First-principles data

r2SCAN+rVV10 predicts that vacancy-ordered double perovskite Cs2PtCl6 has a ρ of 4.29 g/cc, an energy above the convex hull of competing phases of -194 meV atom⁻¹ and a cohesive energy E_c of 3.32 eV per atom. Experiment gives it a density of 4.197 g/cm³. r2SCAN+rVV10 predicts that Gd(OH)Se [P2_1/m] has a maximum magnetic moment on an individual atom of 6.89 Bohr magnetons, a saturation magnetic polarisation J_s of 0.00 T and an energy of the lowest non-ferromagnetic order relative to the ferromagnetic state of -3 meV per magnetic atom. r2SCAN gives Sr4Mn2Cr2O11 [I4mm] a V/N of 12.0 Å³ per atom. PBE gives PaO2 [Fm-3m] a ρ of 10.77 g/cc, a cohesive energy E_c of 7.95 eV per atom and a DOS(E_F) of 0.94 per eV per atom. When it is measured, the density is 10.45 g/cm³ (298 K). PBE predicts that D022 TaPd3 [I4/mmm] has a V/N of 15.5 Å³ per atom. In experiments on it, the volume is 15.01 Å³/atom (diffraction). HSE06 gives BaLu2ZnO5 [Pnma] a ΔE_f of -2.95 eV per atom. r2SCAN gives AlW3N6 [C2/m] a V/N of 9.6 Å³ per atom. HSE06 predicts that CsTaF6 [R-3] has a calculated band gap of 8.63 eV. vdW-DF-cx predicts that MgAl2H8 [P2] has a V/N of 9.3 Å³ per atom. r2SCAN+rVV10 predicts that Na2MnTeO6 [P-31c] has a total magnetic moment per atom of 0.00 μ_B/atom. r2SCAN predicts that Ca3MgCo2Ni6 [Pm] has a ΔE_f of -0.07 eV per atom. PBEsol+DMFT at 600 K, paramagnetic gives MnTcBr6 [P312] (double counting: following, kelvin: 600) a DMFT band gap in the paramagnetic phase of 1.5 eV, a maximum persistent local magnetic moment along one axis in the paramagnetic state (DMFT) of 4.8 Bohr magnetons and a largest equal-time local moment ⟨m_z²⟩^(1/2) from dynamical mean-field theory (DMFT) of 4.83 Bohr magnetons. r2SCAN predicts that SrRh3Si2 [Imma] has a ΔE_f of -0.95 eV per atom. PBE predicts that Rb5Ag2F8 [Immm] has a ρ of 3.82 g/cc, an energy above the convex hull of competing phases of 54 meV atom⁻¹ and a cohesive energy E_c of 3.33 eV per atom. r2SCAN predicts that Lu3PS3 [Pmmm] has a ρ of 6.74 g/cc, an energy above the convex hull of competing phases of 37 meV atom⁻¹ and a cohesive energy E_c of 5.74 eV per atom. HSE06 gives Cs3CoFe3O8 [P1] an E_g^HSE06 of 2.64 eV. HSE06 gives TlAlS2 [I4/mcm] a calculated E_g (direct) of 1.30 eV. r2SCAN predicts that Ti3Fe3Ge2Si [P-62m] has a bulk modulus B of 149 GPa. r2SCAN+U predicts that Na2VF6 [P-31m] (remark: the magnetic order is undecided) has a total magnetic moment per atom of 0.11 μ_B/atom. r2SCAN gives RuSbO4 [I4_1md] a V/N of 11.3 Å³ per atom. r2SCAN predicts that EuTl3 [P6_3/mmc] has a V/N of 31.1 Å³ per atom. In the lab, EuTl3 (Pm-3m) shows a volume of 26.26 Å³/atom (diffraction). r2SCAN+U predicts that Na5Al3Cr2O10 [P-1] has a ΔE_f of -2.62 eV per atom. HSE06 gives Lu2BeO4 [Fddd] a calculated E_g (direct) of 5.09 eV. r2SCAN+rVV10 gives Mg2Br3Cl [R-3m] (no spin) a ΔE_f of -1.48 eV per atom. r2SCAN+rVV10 gives Mg(ClO4)2 [P-1] a total magnetic moment per atom of 0.00 μ_B/atom. r2SCAN gives CsCuZrSe3 [Cmcm] a ρ of 5.37 g/cc, an energy above the convex hull of competing phases of -76 meV atom⁻¹ and a cohesive energy E_c of 4.32 eV per atom. PBE predicts that Cs2CrSe2 [Cmcm] has a V/N of 37.3 Å³ per atom. r2SCAN+U predicts that CsPdMoF6 [Imma] has a calculated band gap of 1.65 eV. HSE06 gives Rb3As7 [P-1] a calculated band gap of 2.08 eV. r2SCAN+rVV10 gives Gd4C2OF2 [P-3m1] a calculated band gap of 0.00 eV. r2SCAN gives La6Co13Bi [I4/mcm] a ΔE_f of -0.15 eV per atom. r2SCANh predicts that chalcopyrite BeGeAs2 has a total magnetic moment per atom of 0.00 μ_B/atom.